Calculated properties

[SCAN] rhombohedral GeTe: B_0 = 41 GPa [observed: bulk modulus 38.7 GPa (rhombohedral, ceramic, 300 K, derived from ultrasonic sound velocities)]